r²SCAN gives Co3Pt (I4/mmm) an electrons per atom (filled shells, Co 3d) of 7.7, a band centre from the Fermi level (filled shells, Co 3d) of -2.87 eV, an electrons per atom (filled shells, Pt 5d) of 9.1 and a band centre from the Fermi level (filled shells, Pt 5d) of -4.14 eV.

r²SCAN predicts that intermetallic Pt3Cu2Ag (P-3m1) has a width of hyperbolic range of 0.00 eV and a mean interband ε2 from 800 to 2500 nm of 36.

r²SCAN gives intermetallic LiIrSn4 (I4/mcm) an interband ε2 (0.5 eV) of 24, an interband ε2 (0.75 eV) of 19, an interband ε2 (1 eV) of 24, an interband ε2 (1.25 eV) of 35, an interband ε2 (1.5 eV) of 39 and an interband ε2 (2 eV) of 28.

r2SCAN+rVV10 shifted to the HSE06 gap gives Cs2SnS3 (cesium tin sulfide) (C2/m) a refractive index at long wavelengths of 1.97, an electronic permittivity of 3.89, a refractive index at 589 nm of 2.05, a birefringence at long wavelengths of 0.112, a birefringence at 589 nm of 0.133 and a Abbe number of 17.

GW (G₀W₀@r2SCAN) gives laffittite (AgHgAsS3) a computed band gap of 2.1 eV. When it is measured, the optical gap is 1.9 eV (at an unstated temperature).

r2SCAN with spin–orbit coupling gives intermetallic Sc3Co8Sn (P3m1) a magnetic anisotropy constant of 0.91 MJ/m³, a magnetic anisotropy energy of 0.12 meV per magnetic atom, a magnetic anisotropy field of 2.9 T, a magnetic hardness parameter of 1.35, a bound on the energy product of 126 kJ/m³ and a spin magnetisation of 0.79 T.

r²SCAN predicts that MnCo2ZnC (manganese cobalt zinc carbide) (P4/mmm) has an absorption of a small sphere in water (400 to 700 nm) of 17 μm²/μm³ and an absorption of a small sphere in water (700 to 1350 nm) of 6.6 μm²/μm³.

r2SCAN+rVV10 predicts that CdRuCl6 (C2/m) has an electron mass (along c) of 8.6 m_e, an electron mass (along b) of 12 m_e and an electron mass (normal to the bc plane) of 13 m_e.

r²SCAN predicts that Pa(SO4)2Cl (P-3m1) has an electron mass (in the ab plane) of 19 m_e and an electron mass (along c) of 2.1 m_e.

r²SCAN predicts that SrCuZrS3 (Cmcm) has a plasma frequency of 2.14 eV, a rms Fermi velocity of 3.18 ×10⁵ m/s, a resistivity times mean free path of 39.5 ×10⁻¹⁶ Ω m², a lowest plasma frequency of 0.56 eV, a highest plasma frequency of 3.41 eV and a resistivity times mean free path along best axis of 17.0 ×10⁻¹⁶ Ω m².

r2SCAN+rVV10 predicts that V2S (vanadium sulfide) (P4/nmm) has a wavelength (dip in reflectance) of 430 nm and a reflectance (dip in reflectance) of 46 %.

r²SCAN gives intermetallic Y2Ir2Cu (Immm) an absorption of a small sphere in water (400 to 700 nm) of 14 μm²/μm³ and an absorption of a small sphere in water (700 to 1350 nm) of 6.6 μm²/μm³.

r²SCAN predicts that GdYO3 (gadolinium yttrium oxide) (Pnma) has a mean Bader charge (Gd) of 2.12 e, a mean Bader charge (Y) of 2.20 e and a mean Bader charge (O) of -1.44 e.

r2SCAN+U predicts that CaCr(CO3)2 (P-1) has a computed least direct gap of 2.04 eV.

r2SCAN+rVV10 gives WMoSe4 (P-6m2) an electron density of states mass of 2.9 m_e, an effective density of conduction states at 300 K of 1.2e+20 per cm³, a distance to the next conduction band of 0.35 eV, a hole mass of 0.94 m_e, a hole density of states mass of 0.93 m_e and an effective density of valence states at 300 K of 2.3e+19 per cm³.

r²SCAN predicts that IrZn5 (Cmmm) has a states at Fermi level with spin-orbit coupling of 0.28 per eV per atom and a cohesive energy with spin-orbit coupling of 2.45 eV/atom.

r2SCAN+rVV10 gives NaAmSe2 (sodium americium selenide) (R-3m) a sizes of spin moments (with spin-orbit coupling, Am) of 5.79 μB and a net spin moment (with spin-orbit coupling) of 5.85 μB per formula unit.

r²SCAN gives intermetallic ScTaPd14 (P4/mmm) a permittivity at 633 nm (ε1) of -3.0 and a permittivity at 633 nm (ε2) of 32.

r2SCAN with spin–orbit coupling gives AgGaSnSe4 (I-4) a valence split off energy of 0.28 eV, a valence spin splitting of 0.00 meV, a conduction spin splitting of 0.00 meV and a conduction spin splitting coefficient α of 0.11 eV Å.

r²SCAN predicts that ZrN (zirconium nitride) (P63/mmc) has a plasma frequency of 5.21 eV, a rms Fermi velocity of 7.08 ×10⁵ m/s, a resistivity times mean free path of 13.1 ×10⁻¹⁶ Ω m², a lowest plasma frequency of 3.48 eV, a highest plasma frequency of 7.57 eV and a resistivity times mean free path along best axis of 6.17 ×10⁻¹⁶ Ω m². As measured, ZrN (Fm-3m) has a plasma energy of 8.07 eV (film, 295 K, Drude-Lorentz fit to published optical spectra).

r²SCAN gives YAgSnSe3 (yttrium silver tin selenide) (Cmcm) an electron mass (along b) of 0.32 m_e, an electron mass (along a) of 0.39 m_e and an electron mass (along c) of 0.76 m_e.

r2SCAN+rVV10 predicts that PuHIBr (R3m) has a nearest neighbours (Pu–H) of 2.31 Å, a nearest neighbours (Pu–Br) of 2.99 Å and a nearest neighbours (H–I) of 3.15 Å.

r²SCAN gives intermetallic HfCrAl4 (Pmma) a computed band gap with spin-orbit coupling of 0.00 eV.

r²SCAN predicts that La3OS3 (Pnma) has a mean Bader basin volume (La) of 21.5 Å³, a mean Bader basin volume (O) of 14.4 Å³ and a mean Bader basin volume (S) of 27.8 Å³.

r2SCAN+U shifted to the HSE06 gap gives K8Co3O8 (potassium cobalt oxide) (C2/m) a refractive index at 589 nm (along b) of 1.62, a refractive index at 589 nm (at 35° from a) of 1.77 and a refractive index at 589 nm (at 18° from c) of 1.85.

r²SCAN gives intermetallic V14MoAu (P4/mmm) a computed band gap with spin-orbit coupling of 0.00 eV.

r2SCAN+rVV10 predicts that Ba3SrBi6Se13 (barium strontium bismuth selenide) (P21/m) has a volume of 30 Å³/atom.

r2SCAN+rVV10 shifted to the HSE06 gap predicts that Na3Ce2USe6 (sodium cerium uranium selenide) (C2/m) has a refractive index at long wavelengths of 2.57, an electronic permittivity of 6.60, a refractive index at 589 nm of 2.31, a birefringence at long wavelengths of 0.414, a birefringence at 589 nm of 0.056 and an onset of direct absorption at 1 per μm of 1.14 eV.

r²SCAN predicts that CaMg2Zn3 (P63/mmc) has an interband ε2 (0.5 eV) of 98, an interband ε2 (0.75 eV) of 81, an interband ε2 (1 eV) of 53, an interband ε2 (1.25 eV) of 39, an interband ε2 (1.5 eV) of 32 and an interband ε2 (2 eV) of 19.

r²SCAN predicts that intermetallic Sr4AgZn3 (Pmm2) has a formation energy of -0.2 eV/atom.

r2SCAN+rVV10 shifted to the HSE06 gap gives Ag2GeF8 (C2/m) a refractive index at long wavelengths of 1.77, an electronic permittivity of 3.13, a refractive index at 589 nm of 1.92, a birefringence at long wavelengths of 0.235, a birefringence at 589 nm of 0.325 and an onset of direct absorption at 1 per μm of 2.69 eV.

r2SCAN+U gives Fe2Al4Si5O18 (Cccm) a mean spins with what they induce (Fe) of 4 μB.